PET-OMat-S (machine-learned potential) predicts that Ti2Mo2Ru (space group I4/mmm) has a volume per atom of 15.3 Å3/atom. optB88-vdW predicts that B2PSb (space group R3m, rhombohedral) (+2% uniaxial strain along [11-20]) has a volume per atom of 15.3 Å3/atom. HSE06 predicts that CuAuMnGeSe4 (space group I-4, tetragonal) has a volume per atom of 24.0 Å3/atom. r²SCAN predicts that the Ag-Sn compound AgSn4 (space group Ccce, orthorhombic) has a volume per atom of 25.7 Å3/atom. AM05 predicts that In3AlP4 (space group Pmm2) has a volume per atom of 24.1 Å3/atom. HSE06 gives Cu2Ga2Te3S (space group C2, monoclinic) a volume per atom of 25.2 Å3/atom. PBEsol gives ZnTl2Se4 (zinc thallium selenide) (space group P-42m, tetragonal) a volume per atom of 27.5 Å3/atom. r²SCAN predicts that Cu2ZnSnS4 (copper zinc tin sulfide) (space group P-42c, tetragonal) has a volume per atom of 19.8 Å3/atom. In experiments on Cu2ZnSnS4 (I-4), the volume is 20.02 Å³/atom (293 K, diffraction). PET-OMAD-S (machine-learned potential) gives Cd2Zn2SeS3 (space group C2, monoclinic) a volume per atom of 22.6 Å3/atom. r²SCAN gives Al5Ge (space group Cmmm) a volume per atom of 16.3 Å3/atom. r²SCAN gives MgSe2 (magnesium selenide) (space group R-3m, rhombohedral) a volume per atom of 24.8 Å3/atom. MS2 gives SrRhZn (space group P-6m2) a volume per atom of 23.0 Å3/atom. N12 predicts that the Y-Zr-Rh compound Y2ZrRh3 (space group P-3m1, trigonal) has a volume per atom of 18.8 Å3/atom. revTPSS predicts that the Sc-Zr-Ru-Rh compound ScZrRuRh (space group F-43m, cubic) has a volume per atom of 16.7 Å3/atom. PET-MAD-S 1.6 (machine-learned potential) gives Cu5Si (space group P-62m) a volume per atom of 11.5 Å3/atom. PET-OMat-S (machine-learned potential) predicts that SrLaNO (space group R3m, rhombohedral) has a volume per atom of 18.4 Å3/atom. PBEsol predicts that the Ba-Au-In compound BaAu2In2 (space group I4/mmm, tetragonal) has a volume per atom of 25.4 Å3/atom. In the lab, BaAu2In2 (Pnma) shows a volume of 25.51 Å³/atom (293 K, diffraction). LDA gives gamma'-MoC (space group P63/mmc, hexagonal) a volume per atom of 10.1 Å3/atom. MACE-MPA-0 (machine-learned potential) gives Lu3ScS8 (lutetium scandium sulfide) (space group P1, triclinic) a volume per atom of 21.4 Å3/atom. PBEsol gives Al3AsSb2 (space group Imm2) (at 1.5 GPa) a volume per atom of 26.4 Å3/atom. SOGGA11 predicts that Sn3Ge3Si2 (space group R3m) has a volume per atom of 26.1 Å3/atom. PBEsol predicts that the Al-La-Pt compound AlLaPt (space group P4/nmm, tetragonal) has a volume per atom of 21.5 Å3/atom. PET-OMAD-S+D3(BJ) (machine-learned potential) gives Zn7S6Se (space group R3m) a volume per atom of 19.1 Å3/atom. r²SCAN predicts that the Nb-Rh-Pt compound Nb3Rh2Pt (space group P4/mmm, tetragonal) has a volume per atom of 15.8 Å3/atom.